Formula, Space group, Case, measured, Method, Remark, Result
Cu₂Al₂TeSeS₂, "P1, No. 1", -, -, DFT-PBEsol, -, "m_h* (harmonic average over directions) 0.376 mₑ; Hill-averaged shear modulus G_H 31.18 GPa; E_Hill 82.28 GPa; highest zone-center phonon frequency of the computed cell 415.8 cm⁻¹; energy of mixing ΔE_mix (reference states: Cu₂Al₂SeS₃ and Cu₂Al₂Te₃Se, both in space group C2) 21.51 meV per atom; Poisson's ratio (Voigt–Reuss–Hill average) 0.319"
UCdNAs, "R3̄m, No. 166", -, -, DFT (LDA), -, "near-Fermi-level density of states (DOS, window half-width ≈ 0.2 eV) 1.208 states/eV per atom; spin polarisation of the electronic states near the Fermi level 51.97 %; largest atomic spin magnetic moment 0.967 μ_B"
Al₆P₅As, "Pmm2, No. 25", -, -, GFN1-xTB (tight binding), without LO-TO splitting, top zone-centre optical mode 417 cm⁻¹
CoCN2, P63/mmc, -2% biaxial strain in the (0001) plane, -, r²SCAN+rVV10, -, "near-Fermi-level density of states (DOS, window half-width ≈ 0.2 eV) 0.320 states/eV per atom; energy relative to the unstrained structure 6.157 meV per atom; half-trace of the in-plane stress tensor (compression negative) -5.667 GPa"
Ba2GdSbO6, Fm-3m, -, -, DFT-PBEsol, without LO-TO splitting, top zone-centre optical mode 742 cm⁻¹
ScInN₂, "Pmmn, No. 59", -, -, BLYP, -, electron effective mass m* 0.90 mₑ
Cd₅Se₂Te₃, "R3m, No. 160", -, -, MACE-MPA-0+D3(BJ) (machine-learned potential), -, E_f -0.4 eV per atom
Ru4Al3Ge, P4/mmm, -, -, DFT-HSE06, -, calculated bandgap 0.0 eV
TeSeO₆, "R3̄, No. 148", -1.2% uniaxial deformation along [0001], -, DFT-r2SCAN, -, volume 10 Å³ per atom
RuPt₃Ni₂, "P3m1, No. 156", -, -, DFT-PBEsol, -, E_f 0.1 eV per atom
Ag2GeS2Se, Cmc21, -, -, r²SCAN+D3(BJ)-ATM, doubtful, m_h* (harmonic average over directions) 0.831 mₑ
CdHgZnS₃, "Pmm2, No. 25", -, -, DFT-r2SCAN, -, volume 23 Å³ per atom
CaMg₂Sb₂, "P3̄m1, No. 164", -, volume 28.51 Å³/atom (diffraction), DFT-r2SCAN, -, volume 29 Å³ per atom
La₂MnCoSi₆, "Amm2, No. 38", "biaxially strained by -2.25% in the (001) plane, cell otherwise fixed", -, MACE-MPA-0 (machine-learned potential), -, frequency of the lowest Γ-point optical mode (negative values denote imaginary frequencies) 95.35 cm⁻¹
Sc₂TeS, "R3m, No. 160", -, -, DFT-PBEsol, -, B_0 90 GPa
ZrIr₂Pd, "P4/mmm, No. 123", -, -, HSE12s, -, "near-Fermi-level density of states (DOS, window half-width ≈ 0.2 eV) 0.449 states/eV per atom; ⟨v_F⟩ 6.068 10⁵ m/s; Hill-averaged shear modulus G_H 150.0 GPa; E_Hill 378.6 GPa; C11 421.9 GPa; C12 177.6 GPa"
antiperovskite Co₄N, -, +2% uniaxial deformation along [111], -, rSCAN, -, calculated bandgap 0.0 eV
FeIr₂, "P3̄m1, No. 164", -, -, r²SCAN+SOC, -, net magnetization 1.0 Bohr magnetons per atom
Ba₄Cu₂AsP, "P2/m, No. 10", -, -, DFT-PBEsol, doubtful, electron effective mass m* 0.27 mₑ
InBiO4, Cmmm, -, -, HISS, -, "calculated direct gap E_g,dir 2.188 eV; m_h* (harmonic average over directions) 1.466 mₑ"
Sn₄SSe₃, "Pmmm, No. 47", keeping the Pb₄SSe₃ lattice, -, DFT-r2SCAN, -, avg. NN distance r_NN 3.043 Å; ⟨d⟩ from the Sn site to its 6 NNs 3.065 Å
SrMg₂InSn, "I4mm, No. 107", [110]–[001] shear strain: +3.6%, -, PET-OMAD-S (machine-learned potential), -, energy relative to the unstrained structure 2.996 meV per atom; τ 0.965 GPa
Ti₃Ta₃C₄N₂, "P4mm, No. 99", -, -, DFT-r2SCAN, -, E_f -1.2 eV per atom
TiAl2, Cmcm, -, -, DFT (LDA), -, "near-Fermi-level density of states (DOS, window half-width ≈ 0.2 eV) 0.744 states/eV per atom"